First-principles data

When the (001) facet of scheelite-type CaMoO₄ (space group I4₁/a) (11.3 Å film) is calculated with revTPSS, the ionization energy is 7.4 eV.
We ran SCAN on the (101) surface of rutile SnO2 (space group P42/mnm) (5.3 Å film) and found that its ionization energy is 7.6 eV. Experimentally, SnO2 (P42/mnm) has an ionisation energy of 7.9 eV (valence band maximum relative to vacuum).
When the (100) surface of Pb3S2Se (space group P21/m) (14.6 Å film) is calculated with r2SCAN, the ionization energy is 4.8 eV.
We ran optB88-vdW on a sheet of InBiS (space group C2/m) (3 layers) and found that its ionization energy is 5.0 eV.
When the (001) facet of monoclinic AgBaInP₂ (space group C2/m) (9.1 Å film) is calculated with vdW-DF-C09, the ionization energy is 2.7 eV.
When an isolated sheet of trigonal BrHIY (space group P-3m1) (1 layer) is calculated with MS0 (remark: doubtful), the ionization energy is 6.4 eV.
When a (010) surface slab of AlO₃Sc (about 8 Å thick (on the ordered crystal's own axes)) is calculated with HSE06, the ionization energy is 6.4 eV.
When the (110) facet of orthorhombic As₂BaCaZn (space group Cmc2₁) (12.5 Å film) is calculated with PBEsol, the ionization energy is 2.9 eV.
We ran rVV10 on a sheet of TlCl2Br (space group Cm) (1 layer) (remark: doubtful) and found that its ionization energy is 7.5 eV.
We ran r2SCAN+D3(BJ) on the (11-20) facet of monoclinic ordered In₀.₈Al₀.₂P₀.₈Sb₀.₂ (space group Cm) (4.2 Å film) and found that its ionization energy is 5.6 eV.
When a sheet of Ga2SeS (space group R3m) (3 layers) is calculated with LDA (remark: doubtful), the ionization energy is 5.3 eV.
When the (11-20) surface of AuCuGa2O4 (space group P-6m2) (7.5 Å film) is calculated with HSE06, the ionization energy is 5.0 eV.
We ran HSE06 on the (001) facet of orthorhombic LiO₂ (space group Pbca) (3.7 Å film) and found that its ionization energy is 7.4 eV.
When the neutral Mo_Te defect (next to 1 Mo and 2 W) in a sheet of MoS₄Te₂W₂ (27-atom cell) is calculated with r2SCAN (remark: doubtful), the ionization energy is 4.2 eV.
When an isolated sheet of trigonal Fe₂Ga₂S₅ (space group P-3m1) (1 layer) is calculated with v2-sregTM (remark: not the ground state), the ionization energy is 4.4 eV.
When an isolated sheet of rhombohedral AgCF₃O₃S (space group R-3) (1 layer) is calculated with r2SCAN+D3(BJ), the ionization energy is 7.0 eV.
We ran PBEsol on the (100) surface of ZrS2 (space group P21/m) (14.4 Å film) and found that its ionization energy is 5.9 eV. In the lab, ZrS2 (P-3m1) shows an ionisation energy of 6.9 eV (single crystal, (001) face, photoemission threshold).
We ran HSEsol+SOC on the (100) facet of stannite Cu₂GeHgTe₄ (space group I-42m) (15.3 Å film) and found that its ionization energy is 4.9 eV.
We ran MS-PBEl on the (100) facet of monoclinic Al₂InSb₃ (space group C2) (6.7 Å film) and found that its ionization energy is 4.9 eV.
When the (11-20) facet of rhombohedral ClHYZr (space group R3m) (7.0 Å film) is calculated with WC, the ionization energy is 2.9 eV.
When a (001) film of Ni2PtF8 (about 8 Å thick (on the ordered crystal's own axes)) is calculated with HSE06 (remark: not the ground state), the ionization energy is 8.9 eV.
When the (100) surface of K2NaTiOF5 (space group I4mm) (11.7 Å film) is calculated with PBEsol, the ionization energy is 6.8 eV.
We ran LDA on the (010) facet of orthorhombic BC₃K₂N₃ (space group Fdd2) (10.0 Å film) and found that its ionization energy is 4.0 eV.
When the (010) facet of monoclinic Ba₃F₃N (space group P2₁/m) (8.0 Å film) is calculated with r2SCAN, the ionization energy is 2.1 eV.